Simulation summary

Q: What does DFT (PBEsol) give for La2NiZnO6 (R-3) (+3% uniaxial strain along [0001], other dimensions held) (remark: without LO-TO splitting)?
A: The highest phonon wavenumber at q = 0 (without LO–TO splitting) is 617 1/cm.

Q: What does PET-OMat-S (machine-learned potential) give for Li12CrMoN8 (P-4m2) (remark: without LO-TO splitting)?
A: The highest phonon wavenumber at q = 0 (without LO–TO splitting) is 882 1/cm.

Task: estimate the DFT (PBE) result for hafnium silicate (Cmmm) (remark: without LO-TO splitting).
Answer: highest phonon wavenumber at q = 0 (without LO–TO splitting) 831 1/cm
In experiments on HfSiO4 (I41/amd), the highest zone-centre phonon is 1018 cm⁻¹ (Raman spectroscopy).

Task: estimate the DFT (PBEsol) result for MgSc2Al (Fm-3m) (remark: without LO-TO splitting).
Answer: highest phonon wavenumber at q = 0 (without LO–TO splitting) 284 1/cm

Task: estimate the SevenNet-l3i5 (machine-learned potential) result for LaZn3Si2 (P6/mmm) (remark: without LO-TO splitting).
Answer: highest phonon wavenumber at q = 0 (without LO–TO splitting) 315 1/cm

Q: What does EAM (force field) give for Co4Ag (C2) (remark: without LO-TO splitting)?
A: The highest phonon wavenumber at q = 0 (without LO–TO splitting) is 288 1/cm.

Q: What does PET-MAD-S 1.6 (machine-learned potential) give for GaAlBN3 (P3m1) (remark: without LO-TO splitting)?
A: The highest phonon wavenumber at q = 0 (without LO–TO splitting) is 1188 1/cm.

Task: estimate the rVV10 result for SnBiSbSe4 (R3m) (remark: without LO-TO splitting).
Answer: highest phonon wavenumber at q = 0 (without LO–TO splitting) 178 1/cm

Q: What does MS2 give for rock-salt rubidium chloride (Fm-3m) (at 1 GPa) (remark: without LO-TO splitting)?
A: The highest phonon wavenumber at q = 0 (without LO–TO splitting) is 132 1/cm.
As measured, RbCl (Fm-3m) has a highest zone-centre phonon of 118 cm⁻¹ (film, far-infrared transmission).

Q: What does r2SCAN meta-GGA give for GeSi5N8 (Pm) (remark: without LO-TO splitting)?
A: The highest phonon wavenumber at q = 0 (without LO–TO splitting) is 1060 1/cm.

Task: estimate the DFT (PBE) result for calcium sulfate (F-43m) (-2% uniaxial strain along [111]) (remark: without LO-TO splitting).
Answer: highest phonon wavenumber at q = 0 (without LO–TO splitting) 1062 1/cm
In experiments on unstrained CaSO4 (Cmcm), the highest zone-centre phonon is 1160 cm⁻¹ (Raman).

Q: What does DFT (PBEsol) give for Cd2Ge (Fm-3m) (remark: without LO-TO splitting)?
A: The highest phonon wavenumber at q = 0 (without LO–TO splitting) is 128 1/cm.